Simulation summary

| Formula | Space group | Case | Functional | Calculated energy band gap [eV] | lab value |
|---|---|---|---|---|---|
| InGaAlAs3 | P3m1 | - | N12 | 0.27 | - |
| NbPdAl | I4mm, tetragonal | - | DFT-PBEsol | 0.00 | - |
| Ca₂H₂O₂ClBr | P3m1, trigonal | - | hybrid DFT (HSE06) | 5.70 | - |
| magnesium hafnate | R3c, rhombohedral | - | HLE16 | 5.38 | - |
| TiSnPt₂S₇Te | Cm, monoclinic | - | DFT (LDA) | 0.30 | - |
| NbWMo₂ | F4̄3m, cubic | - | LDA (VWN) | 0.00 | - |
| Ba₂Sr₂AsBiO | Imm2, orthorhombic | - | DFT-PBEsol | 0.62 | - |
| VTaC₂ | P4mm, tetragonal | - | DFT-PBEsol | 0.00 | - |
| Zn₂SnTe₃Se | Cm, monoclinic | - | HISS+SOC | 0.74 | - |
| ordered WS₀.₂₅Se₁.₇₅ | P3m1, trigonal | - | HISS+SOC | 0.00 | - |
| Hf₂CoN | Cmcm, orthorhombic | - | hybrid DFT (HSE06) | 0.00 | - |
| HfSi₂C₃ | P3m1, trigonal | - | hybrid DFT (HSE06) | 1.71 | - |
| K₂Pt | Fm3̄m, cubic | - | WC | 1.28 | - |
| ZnAl₄Sb₄S | R3m, rhombohedral | under +1.12% shear between [0001] and [11̄00] | HISS | 1.37 | - |
| ZnSiAs2 | R3m | +2% biaxial strain in the (11-20) plane | SG4 | 0.00 | unstrained ZnSiAs2 (I-42d): band gap = 1.7 eV |
| CaMg₂P₂ | P3̄m1, trigonal | - | DD-PBE0 | 2.07 | - |
| RbK3S2 | P-4m2 | on the lattice of CsK3S2 | hybrid DFT (HSE06) | 3.00 | - |
| Cd₄SnSe₅ | I4/mmm, tetragonal | under uniaxial strain of -2% in the [110] direction | hybrid DFT (HSE06) | 0.00 | - |
| ZnRh₂In | Fm3̄m, cubic | cell parameters taken from LiRh₂In | DFT-PBEsol | 0.00 | - |
| MgHgSn2P4 | I-4 | - | PBEsol+D3(BJ) | 0.69 | - |
| PbSi4C5 | Imm2 | - | DD-r2SCANH | 1.76 | - |
| FeSeS | Pmn2₁, orthorhombic | under +2.25% shear between [010] and [001] | DFT (r2SCAN) | 0.97 | - |
| Cu₂CdSiS₂Se₂ | Fmm2, orthorhombic | at a pressure of 1 GPa | mBEEF | 1.28 | - |
| ZrTiSe6 | Pm | - | HSE06+D3(BJ) | 0.33 | - |
| BaRhCoAs₂ | F222, orthorhombic | - | DFT-PBEsol | 0.00 | - |
| Lu₃NbN₄ | Cmmm, orthorhombic | cell parameters taken from Sc₃NbN₄ | hybrid DFT (HSE06) | 0.00 | - |
| TiN | P-62m | - | v2-sregTM | 0.00 | TiN (phase not stated): band gap = 0 eV (metallic, no gap) |
| TlInH2S2 | P-1 | - | SOGGA | 0.98 | - |
| LaPbO₂Br | I4mm, tetragonal | (001) in-plane biaxial strain of +1% | hybrid DFT (HSE06) | 3.82 | - |
| Sn2Ge2STe3 | Pm | - | hybrid DFT (HSE06) | 0.72 | - |
| Ag₂TlBiCl₆ | R3, rhombohedral | - | r2SCAN+SOC | 2.00 | - |
| Cs₂YSbTe₄ | P2/m, monoclinic | - | DFT-PBEsol | 1.23 | - |